Computed values

* m-zirconia, +0.75% biaxial strain in the (001) plane: AM05 (remark: doubtful) conduction-band effective mass 1.61 m₀
* ordered Cd0.5Zn0.5Cl2, free-standing 2D crystal: LDA+U CBM depth below vacuum 3.8 eV
* PbTi2SnO6 (Fm-3m): r2SCAN (remark: doubtful) conduction-band effective mass 0.69 m₀
* KCo2Se2 (I4/mmm, tetragonal), at 1.5 GPa: r2SCAN net magnetization 0.9 μ_B/atom
* EuSiN2 (P3m1, trigonal): SCAN ⟨vF⟩ 1.284 10⁵ m/s, largest local spin magnetic moment μ_spin 6.618 Bohr magnetons
* AlB3N4 (Pmm2, orthorhombic), at 2 GPa: GFN1-xTB (tight binding) calculated electronic band gap 0.5 eV
* Ba3ZrRu2O9 (P-3m1, trigonal): PBEsol net magnetization 0.3 μ_B/atom
* rock-salt cesium iodide: HSE06@PBE calculated electronic band gap 4.9 eV [experimental value: CsI (Pm-3m): optical gap = 5.88 eV (9 K, three-photon spectroscopy)]